First-principles data

According to HSE, GaAlO3 (space group R3c) has a volume of 9.0 Å³ per atom.
According to WC, indium monotelluride (InTe) (space group P6_3/mmc) has a calculated energy band gap of 0.00 eV. In experiments on InTe (tetragonal TlSe-type, I4/mcm), the band gap is 0.4 eV (77 K, scanning tunnelling spectroscopy).
According to r²SCAN+D3(BJ), BiSeI (space group P63mc) has a volume of 34.8 Å³ per atom. When BiSeI (Pnma) is measured, the volume is 32.34 Å³/atom (293 K, diffraction).
At the PET-OMat-S (machine-learned potential) level, Mg2HgAs2 (space group P3m1) shows a compression modulus of 53 GPa.